C15 NaAu₂ by r2SCAN => theoretical bandgap energy 0.00 eV
tetragonal Hf₂SiAs₃ in P4̄m2 by r2SCAN, from the Fermi surface => ⟨ω_p⟩ 3.87 eV
triclinic MoO₂(OH) in P1 by HSE06 => theoretical minimum vertical gap between the valence and conduction bands 1.64 eV
monoclinic Hg₃Zn₂(CN)₄Cl₂ in Cm by r2SCAN => heat of formation -0.01 eV atom⁻¹
tetragonal Y₂TcH₅ in I4mm by r2SCAN => cell volume per atom 11.2 Å³ per atom
orthorhombic Li₂Be(CN₂)₂ in Ccce by HSE06 => theoretical bandgap energy 5.37 eV
monoclinic RuRhSb₂ in P2₁ by r2SCAN => magnetization M 0.00 μB/atom
rhombohedral LiTc₂Pd₂ in R3̄m by r2SCAN => crystallographic density D_x 9.70 g cm⁻³, E_coh 4.60 eV atom⁻¹, N(E_F) 0.609 per eV per atom
stibioclaudetite (SbAsO₃) by r2SCAN+D4 => minimum VB1–VB2 splitting over states near the VBM 0.00 eV, hole effective mass in the lightest direction 2.12 m_e, maximum eigenvalue of the hole effective-mass tensor 7.91 m_e, VB1–VB2 splitting at the VBM 0.24 eV, avg. intralayer hole eff. mass 4.83 m_e, energy of the lowest opposite-spin conduction state above the conduction band minimum 0.00 eV
triclinic Ta₃Ru₄Rh₂B₆ in P1 by r2SCAN => cell volume per atom 11.3 Å³ per atom
RhGaGe in F-43m by PBEsol => magnetization M 0.00 μB/atom
rhombohedral TiNb₈Ga in R3m by r2SCAN => theoretical bandgap energy 0.00 eV
Na2TlBi in Pmmn by r2SCAN => heat of formation -0.38 eV atom⁻¹
In2Se3 in R3m by HSE06+D3 => cell volume per atom 26.1 Å³ per atom; vs measured: volume = 27.25 Å³/atom (diffraction)
Ho₂Ge₂O₇ pyrogermanate by HSE06 (remark: 4f levels left out) => theoretical minimum vertical gap between the valence and conduction bands 5.78 eV
monoclinic KSCN in Cm by HSE06 => theoretical minimum vertical gap between the valence and conduction bands 5.77 eV
tetragonal TlPbSe₂ in P4/mmm by r2SCAN => magnetization M 0.00 μB/atom
rhombohedral PbTi(BO₃)₂ in R3̄ by r2SCAN, on the structure from HSE06, of the electrons alone, at long wavelengths => r2SCAN refractive index 2.156, r2SCAN birefringence 0.110
monoclinic Sc₂S₃ in C2/m by HSE06 (remark: without LO-TO splitting) => highest optical phonon frequency at Γ 364 1/cm
tetragonal CuInGeSe₄ in I4̄ by r2SCAN+rVV10 => heat of formation -0.45 eV atom⁻¹
monoclinic BaMgAs₂O₇ in P2₁/c, gap: G0W0, wavelength: 205, thickness: 500 by r2SCAN+rVV10 with independent particles and G0W0's gap => polarization-dependent absorption edge shift 0.46 eV, α(205 nm) 0.00 per μm, electronic contribution to the relative permittivity at the independent-particle level 2.73, Abbe no. 73.8
monoclinic ZrSeS₂ in Pm by HSE06+D3 => magnetization M 0.00 μB/atom
Rb2SnI6 in Fm-3m by HSE06 => theoretical minimum vertical gap between the valence and conduction bands 0.69 eV
cubic TbRu₂Sb in Fm3̄m by r2SCAN => heat of formation -0.47 eV atom⁻¹
tetragonal LiPb₂Br₅ in I4/mcm by r2SCAN, of the electrons alone, at long wavelengths => birefringence magnitude 0.330, optical index n 2.069
triclinic (H₃O)LiSO₄ in P1 by r2SCAN => magnetization M 0.00 μB/atom
tetragonal Cr₂TeO₆ in P4₂/mnm by r2SCAN+U => electron density-of-states effective mass 1.70 m_e, minimum energy separation to the next conduction band for states near the CBM 0.00 eV, minimum directional electron effective mass 0.85 m_e, largest principal value of the conduction-band effective mass tensor 6.81 m_e, CB to CB+1 separation ΔE at the CBM k-point 0.25 eV, valence-band DOS effective mass 5.58 m_e
trigonal SrPb₂Sn in P3m1 by r2SCAN, for the best-conducting or the mean polarisation (remark: above a zero of ε1 at 0.38 eV that is too damped to count) => energy of the lowest-lying plasmon mode for the most conducting or the mean polarization 12.23 eV
tetragonal Cu₃In₃Te₄I₄ in P4̄ by r2SCAN+rVV10, averaged at 300 K => average hole effective mass 0.82 m_e
trigonal BaSb₂O₆ in P3̄1m by r2SCAN => heat of formation -2.08 eV atom⁻¹
monoclinic double perovskite Sr₂LuTaO₆ by r2SCAN => ion-clamped dielectric constant 4.12, frequency of the lowest Γ-point optical mode 84 1/cm, maximum phonon frequency ω_max at Γ (with NAC) 812 1/cm
orthorhombic RbCuO in Cmcm by r2SCAN+rVV10 => static dielectric constant κ 7.9